Simulation summary

Formula & Space group & Theory & Mean atomic volume [Å^3/atom] & lab value \\
\hline
Heusler AlTiPd$_2$ & #225 & r2SCAN & 15.0 & - \\
CdTa$_3$P$_2$S$_2$ & #189 & r2SCAN & 18.2 & - \\
Pt$_3$NiMgO$_8$ & #166 & r²SCAN+U & 12.2 & - \\
tetragonal rutile SnO$_2$ & - & r²SCAN+rVV10 & 12.0 & volume 11.97 Å³/atom (diffraction) \\
Nb$_2$Se & #12 & r2SCAN & 20.9 & - \\
LaKS$_2$ & #166 & r²SCAN+rVV10 & 28.7 & volume 28.79 Å³/atom (300 K, diffraction) \\
Hf$_2$Te & #194 & r2SCAN & 23.5 & - \\
KLi2NbS4 & I-42m & r²SCAN+rVV10 & 23.2 & - \\
Ta$_2$Zn$_4$O$_9$ & #15 & r2SCAN & 11.7 & - \\
Ta$_{21}$AlCu$_8$Se$_{43}$ & #143 & r²SCAN+D4 & 23.5 & - \\
Ag$_5$Sr$_3$S$_6$ & #157 & r2SCAN & 23.5 & - \\
ScHf5N4 & C2/m & r2SCAN & 13.9 & - \\
MgBaSi & #129 & PBEsol & 27.2 & volume 27.88 Å³/atom (diffraction) \\
ordered Ba$_{0.5}$Sr$_{0.5}$PtO$_3$ & #59 & r2SCAN & 13.1 & - \\
Sc2ZrGe3 & Cmcm & r2SCAN & 19.0 & - \\
dimorphite (As4S3) & Pnma & r2SCAN & 28.6 & volume 26.28 Å³/atom (diffraction) \\
VLiRb$_2$Se$_4$ & #70 & r²SCAN+rVV10 & 30.1 & - \\
Sc7SiS5 & Cmcm & r2SCAN & 18.5 & - \\
Au$_2$Pt & #63 & r²SCAN+rVV10 & 16.6 & - \\
Hf2(BO4)(PO4) & I-4 & r2SCAN & 9.1 & - \\
Al$_2$IrFe$_2$ & #139 & r2SCAN & 12.8 & - \\
Ni$_6$Fe$_2$P & #65 & LDA & 10.6 & - \\
double perovskite Ca$_3$TeO$_6$ & - & r2SCAN & 13.0 & - \\
InCd$_3$MgLiO$_6$ & #43 & r2SCAN & 11.8 & - \\